| Crystal | Space group | Method | E_form [eV/atom] | experiment |
|---|---|---|---|---|
| NiRhCm2O6 | P21/c, #14 | r2SCAN+U | -2.40 | - |
| FeNiB | Ima2 | r²SCAN | -0.21 | - |
| KMnGeF5 | C2/c, #15 | r2SCAN+U | -2.62 | - |
| W2Fe21B6 | Fm-3m, #225 | r²SCAN | -0.11 | - |
| Fe3Pd5 | P4/mmm, #123 | r²SCAN | -0.15 | - |
| Y2Ru3Pd | R-3m, #166 | r²SCAN | -0.43 | - |
| LiTlPo | P4/nmm | r2SCAN+rVV10 | -0.60 | - |
| CoGa2 | P4/mmm, #123 | r²SCAN | -0.20 | - |
| BaCu2(TeO3)2Cl2 | P21, #4 | r²SCAN | -1.42 | - |
| KNaCu2Se2 | P-3m1, #164 | r²SCAN | -0.77 | - |
| Ni3Ge2 | Pnma | r²SCAN | -0.27 | - |
| C7H7NO6Sr | P-1, #2 | r2SCAN+rVV10 | -0.90 | - |
| Zr2NiIr | Pmn21, #31 | r²SCAN | -0.73 | - |
| K2PtS15 | Cc, #9 | r2SCAN+rVV10 | -0.34 | - |
| Mg2Au3Zn5 | Cmc21, #36 | r²SCAN | -0.30 | - |
| ZrCu2Ga3 | Cmmm, #65 | r²SCAN | -0.29 | - |
| Er6Ni2Sn | Immm, #71 | r²SCAN | -0.45 | - |
| PtGa | Pnma, #62 | r²SCAN | -0.71 | PtGa (P213): formation enthalpy -115 kJ/mol (give or take 0.024, by direct synthesis calorimetry) |
| Li2SrYF8 | I-4, #82 | r²SCAN | -3.54 | - |
| La3PTe2 | C2/m, #12 | r2SCAN+rVV10 | -1.89 | - |
| TiPdPt6 | P4/mmm, #123 | r²SCAN | -0.52 | - |
| Ba2Au6GaBi | C2/m, #12 | r²SCAN | -0.51 | - |
| TiFeNi2 | P4/mmm, #123 | r²SCAN | -0.30 | - |
| EuInCl3 | Cmcm | r2SCAN+rVV10 | -2.05 | - |